Calculated properties

With r2SCAN, for the best-conducting or the mean polarisation, we obtain for PtZnGe (#216) a lowest plasmon energy ħω_p (highest-conductivity or averaged polarization) of 15.42 eV.

With r2SCAN+rVV10, we obtain for LiInTe2 (#166) a formation energy per atom of -0.7 eV atom⁻¹.

With r2SCAN, from the Fermi surface, we obtain for ZrNi3 (#194) an average plasma frequency of 2.53 eV.

Calculations on CaF2-type PtGa2 (compare: mixture) with RPBE yield a volume calculated with the RPBE functional of 18.53 Å^3/atom and a RPBE formation energy of -0.574 eV atom⁻¹. In experiments on it, the volume is 17.21 Å³/atom (diffraction).

With r2SCAN+rVV10, we obtain for chalcopyrite LiAlTe2 a density of 4.05 g/cm³, a decomposition energy (negative if stable) of -56 meV per atom and a cohesive energy Ec of 3.42 eV atom⁻¹.

With HSE, we obtain for AgInP2Se6 (#146) a theoretical Eg of 1.6 eV.

Calculations on YAgS2 (#141) with a calculation of effective masses (r2SCAN on HSE06's structure, without spin-orbit coupling) yield an averaged hole mass from the r2SCAN meta-GGA of 0.60 m0, an electron density-of-states effective mass of 0.29 m0, an electron effective mass in the lightest direction of 0.27 m0, a maximum directional electron effective mass of 0.32 m0, a CB to CB+1 separation ΔE at the CBM k-point of 0.47 eV and a valence-band DOS effective mass of 1.83 m0.

With r²SCAN, we obtain for Th3Al2Si3H (#189) a density of 7.33 g/cm³, a decomposition energy (negative if stable) of -18 meV per atom, a cohesive energy Ec of 5.24 eV atom⁻¹ and a DOS at EF of 0.59 per eV per atom.

Calculations on NaGe (#15) with r²SCAN yield a density of 3.23 g/cm³, a decomposition energy (negative if stable) of -82 meV per atom and a cohesive energy Ec of 2.69 eV atom⁻¹. As measured, NaGe (monoclinic, P21/c) has a density of 3.09 g/cm³.

With r2SCAN+rVV10, averaged at 300 K, we obtain for Hg2GeO4 (#70) an average hole effective mass of 3.05 m0.

Calculations on Na2SiO3 (#36) with HSE06, on the structure from r2SCAN+rVV10 yield an optical dielectric constant ε∞ calculated with HSE06 of 2.28.

Calculations on KLiBe2F6 (#15) with r2SCAN+rVV10 yield a magnetic moment per atom of 0.0 μB/atom.

Calculations on ThAu2Be2 (#139) with r²SCAN yield a magnetic moment per atom of 0.0 μB/atom.

With G0W0@r2SCAN, we obtain for CaGeS2 (P21/m) (start: r²SCAN) a smallest direct quasiparticle gap from G0W0 on top of r2SCAN of 1.96 eV and a smallest vertical gap minus band gap by single-shot GW on r2SCAN orbitals of 0.00 eV.

With r²SCAN, we obtain for Tc5ZnGa3Si6 (Cc) a formation energy per atom of -0.4 eV atom⁻¹.

With HSE, we obtain for ZnInGaO4 (P2/m) a theoretical Eg^dir of 3.36 eV, a density of 6.38 g/cm³ and a decomposition energy (negative if stable) of 11 meV per atom. In experiments on ZnInGaO4 (R-3m), the band gap is 3.5 eV (single crystal) and the density is 6.1 g/cm³ (single crystal, epitaxial film, X-ray reflectivity).

With r²SCAN, we obtain for La2Pd2GeAs (#187) a magnetic moment per atom of 0.0 μB/atom.

With an independent-particle absorption spectrum (r2SCAN+rVV10, shifted to HSE06's gap), we obtain for CsNbS3 (#36) a photon energy at which the absorption coefficient reaches 1 μm⁻¹ of 2.01 eV, a high-frequency dielectric constant ε∞ in the independent-particle approximation of 6.53, a polarization anisotropy of the absorption onset of 0.34 eV and a theoretical blueshift of the optical absorption onset from the electronic band gap of 0.65 eV.

Calculations on Zn2Pt3O8 (#12) with r²SCAN yield a density of 9.32 g/cm³, a decomposition energy (negative if stable) of 40 meV per atom and a cohesive energy Ec of 4.20 eV atom⁻¹.

With r2SCAN+rVV10, we obtain for Na3LuF6 (#8) a density of 4.73 g/cm³ and a cohesive energy Ec of 4.84 eV atom⁻¹.

Calculations on Lu2AuN2 (#139) with linear response in PBEsol yield an electron-phonon interaction constant λ of 0.23.

With r²SCAN, we obtain for TmMgZn4 (#216) a density of 7.35 g/cm³ and a DOS at EF of 0.303 per eV per atom.

Calculations on NbS2I2 (#12) with HSE yield a theoretical Eg^dir of 2.30 eV.

Calculations on Th2(CN2)N2 (#164) with r²SCAN yield an average volume per atom of 16 Å^3/atom.